Simulation summary

[BLYP] GeSi2 (001) surface (space group No. 15), 9.7 Å film, hydrogen-capped: E_vac − E_VBM = 4.41 eV
[rev-vdW-DF2] Ga3Nb3N8 (space group No. 6): heat of formation = -0.63 eV/atom
[DFT (r2SCAN)] germanium telluride, thin (11-20)-oriented layer, about 13 Å thick: theoretical minimum direct band gap = 0.863 eV
[DFT (r2SCAN)] NiFe (001) surface (space group No. 51), 12.9 Å film: magnetic moment = 1.84 μB/atom
[DFT-LDA] 2H-WS2 (space group P63/mmc), sheet, 3 layers: E_vac − E_VBM = 5.45 eV; vs experiment: WS2 (R3m): ionisation energy 5.74 eV (film, 1 layer)
[DFT (PBEsol)] CoNbO4 (space group No. 12) (remark: doubtful): theoretical minimum direct band gap = 0.262 eV
[DFT (r2SCAN)] Ca4Se3SO12 (space group No. 6) (remark: doubtful: it includes the strain energy of another functional's geometry): formation energy referenced to the Pnma phases of CaSeO3 and CaSO3 = 4.225 meV atom⁻¹
[PBEsol+U] Ba2PbTi3O9 (space group No. 156): theoretical Eg = 2.79 eV